[LDA] CoAg [R-3m], +1.6% biaxial strain in the (0001) plane, other dimensions held: total magnetic moment per atom = 0.8 μB/atom
[rVV10] CoC4N2H4Br2 [Cmmm, no. 65], on the lattice of CoC4N2H4Cl2: total magnetic moment per atom = 0.1 μB/atom
[r2SCAN+rVV10] ReLi2I6 [P-31m, no. 162] (remark: not the ground state): total magnetic moment per atom = 0.3 μB/atom
[rVV10] Co2Ta [Fd-3m, no. 227]: total magnetic moment per atom = 0.2 μB/atom
[GGA-PBEsol] Mn2W5 [C2/m]: total magnetic moment per atom = 0.3 μB/atom
[BEEF-vdW] Fe2UGe2 [I4/mmm, no. 139]: total magnetic moment per atom = 0.3 μB/atom
[GGA-PBEsol] Co6RhIr3 [P3m1, no. 156]: total magnetic moment per atom = 1.0 μB/atom
[GGA-PBEsol] Heusler Co2MnGe, +2% biaxial strain in the (111) plane, other dimensions held: total magnetic moment per atom = 1.3 μB/atom [lab value: unstrained Co2MnGe (Fm-3m): saturation moment per atom 1.232 μB]